First-principles data

SrCoN (P4/mmm)
functional: HSE06
calculated smallest direct gap: 0.82 eV

BaZn2P2 (P-3m1)
functional: HSE06
calculated smallest direct gap: 1.61 eV

CaSn2N2 (R-3m)
functional: HSE06
calculated smallest direct gap: 2.07 eV

chalcopyrite zinc silicon arsenide (I-42d, no. 122)
functional: r²SCANh
calculated smallest direct gap: 1.86 eV
calculated energy gap including spin-orbit interaction: 1.80 eV
theoretical density: 4.72 g/cc
energy relative to the most stable decomposition products: -109 meV per atom
experiment: smallest direct gap 2.13 eV (chalcopyrite, 298 K), band gap 1.7 eV (chalcopyrite, 300 K, direct), density 4.7 g/cm³ (chalcopyrite)

cesium perrhenate (Cmc2₁, no. 36)
functional: PBE0
calculated smallest direct gap: 7.08 eV
theoretical density: 4.62 g/cc
energy relative to the most stable decomposition products: 8 meV per atom
experiment: CsReO4 (orthorhombic H0_4, Pnma): density 4.99 g/cm³

WMo2O6 (P-31m)
functional: HSE06
calculated smallest direct gap: 1.39 eV
theoretical density: 8.04 g/cc

AgSbTe2 (R3m)
functional: HSE06
calculated smallest direct gap: 1.11 eV

Si₅C₂N₄ (P31m, no. 157)
functional: HSE06
calculated smallest direct gap: 5.43 eV
theoretical density: 3.12 g/cc
energy relative to the most stable decomposition products: 27 meV per atom

B₆TeO₁₂ (R-3, no. 148)
functional: HSE06
calculated smallest direct gap: 6.20 eV
theoretical density: 3.21 g/cc
energy relative to the most stable decomposition products: 42 meV per atom

Ga8Ge2As8H9Cl8F (P3m1)
functional: HSE06
calculated smallest direct gap: 1.24 eV
calculated energy gap including spin-orbit interaction: 1.13 eV

Ba2AuBi (Fm-3m)
functional: HSE06
calculated smallest direct gap: 1.16 eV

CsLa₂AgHgTe₅ (P2₁/c, no. 14)
functional: HSE06
calculated smallest direct gap: 1.52 eV

Pd₂TiO₆ (C2/m, no. 12)
functional: HSE06
calculated smallest direct gap: 2.46 eV

magnesium fluoride (Pa-3, no. 205)
functional: r2SCAN
calculated smallest direct gap: 8.03 eV
experiment: MgF2 (P42/mnm): band gap 12.0 eV

LiAlSiS4 (I-4)
functional: HSE06
calculated smallest direct gap: 4.37 eV

Ge₃SiS₈ (P-4m2, no. 115)
functional: r²SCAN+rVV10
calculated smallest direct gap: 1.96 eV

CdP2 (Pna21)
functional: HSE06
calculated smallest direct gap: 2.43 eV
experiment: CdP2 (P43212): band gap 2.02 eV (single crystal, 293 K)

HgCdTe₂ (P-4m2, no. 115)
functional: HSE06
calculated smallest direct gap: 0.72 eV
calculated energy gap including spin-orbit interaction: 0.42 eV

CsBi₃Ge₂As₆O₂₄ (P-3, no. 147)
functional: HSE06
calculated smallest direct gap: 4.63 eV

GaN (I432)
functional: HSE06
calculated smallest direct gap: 2.56 eV
experiment: GaN (P63mc): band gap 3.4 eV (bulk)

lead titanium oxide (R-3, no. 148)
functional: r²SCANh
calculated smallest direct gap: 3.71 eV
calculated energy gap including spin-orbit interaction: 3.05 eV
theoretical density: 6.10 g/cc
energy relative to the most stable decomposition products: 11 meV per atom
experiment: PbTiO3 (perovskite, P4mm): density 8.014 g/cm³ (from unit-cell volume)

CdSnP₈ (P-1, no. 2)
functional: r²SCANh
calculated smallest direct gap: 0.67 eV
theoretical density: 3.62 g/cc
energy relative to the most stable decomposition products: 93 meV per atom

TlGa3Al4I16 (P2)
functional: HSE06
calculated smallest direct gap: 3.93 eV

La₂Ti₄O₁₁ (P2₁, no. 4)
functional: HSEsol
calculated smallest direct gap: 3.99 eV
calculated energy gap including spin-orbit interaction: 3.92 eV
theoretical density: 5.66 g/cc
energy relative to the most stable decomposition products: 98 meV per atom

Er2O2Se (P-3m1)
functional: HSE06
remark: 4f levels left out
calculated smallest direct gap: 3.22 eV
calculated energy gap including spin-orbit interaction: 2.97 eV

potassium ferrate(VI) (Pnma, no. 62)
functional: HSE06
calculated smallest direct gap: 3.62 eV
theoretical density: 2.78 g/cc
energy relative to the most stable decomposition products: 116 meV per atom
experiment: density 2.829 g/cm³

chalcopyrite silver gallium telluride
functional: HSE06
calculated smallest direct gap: 1.25 eV
calculated energy gap including spin-orbit interaction: 1.02 eV
experiment: band gap 1.32 eV

LiCuPo (F-43m)
functional: HSE06
calculated smallest direct gap: 0.43 eV

InGa₂Ta₃N₈ (R-3m, no. 166)
functional: r²SCANh
calculated smallest direct gap: 0.82 eV
theoretical density: 9.09 g/cc
energy relative to the most stable decomposition products: 180 meV per atom

GaAl₃N₄ (Pm, no. 6)
functional: HSE06
calculated smallest direct gap: 4.95 eV
theoretical density: 4.04 g/cc
energy relative to the most stable decomposition products: 4 meV per atom
experiment: Al0.75Ga0.25N (alloy, wurtzite, P63mc): band gap 5.25 eV (film, 300 K, deep-UV photoluminescence)

In₄Ge(PF₆)₄BrF (P1, no. 1)
functional: r2SCAN
calculated smallest direct gap: 4.52 eV

Ag₂CdGeTeS₃ (Pmn2₁, no. 31)
functional: r2SCAN
calculated smallest direct gap: 0.56 eV